First-principles data

* A-type dipraseodymium trioxide [P-3m1]: PBE0 (remark: 4f levels left out) computed minimum direct band gap 6.29 eV
* Mo₅Ge₃ [P6₃/mcm]: revTPSS unit-cell edge length a 7.381 Å, c lattice constant 5.092 Å
* LiIn [Fd-3m]: B3LYP unit-cell edge length a 6.917 Å; vs measured: a = 6.8 Å (B32)
* Fe₂BP₃O₁₂ [P6₃/m], r2SCAN+U relaxed structure: r²SCAN0 computed band gap 5.55 eV
* AlB2-type HfB2 [P6/mmm]: revTPSS mean atomic volume 9.8 Å^3/atom; vs measured: volume 9.90 Å³/atom (diffraction)
* chalcopyrite cadmium tin diarsenide [I-42d], at the HSE06 geometry: G0W0@HSE06 computed band gap 0.24 eV; vs measured: band gap 0.26 eV
* uranium diarsenide [P4/nmm]: AM05 (remark: in its own antiferromagnetic order) magnetic moment 0.00 Bohr magnetons per atom
* CsSmCdSe3 [Cmcm]: AM05 mean atomic volume 32.5 Å^3/atom; vs measured: volume 31.66 Å³/atom (153 K, diffraction)
* Heusler InZrPd₂: PBE E_form -0.70 eV per atom
* bismuthinite (bismuth trisulfide) [Pnma]: MS2, Reuss's bound, as under hydrostatic pressure incompressibility 27 GPa; vs measured: bulk modulus 38.9 GPa (powder, pressure-volume equation of state)
* antimony telluride iodide [C2/m]: r2SCAN unit-cell edge length a 14.344 Å, c lattice constant 9.621 Å, ∠(a, c) 129.97 deg; vs measured: a = 13.698, b = 4.229, c = 9.191 Å (monoclinic, single crystal, single-crystal XRD, on the paper's own axes)
* HgTlCl₃ [Pnma]: LAK mean atomic volume 29.5 Å^3/atom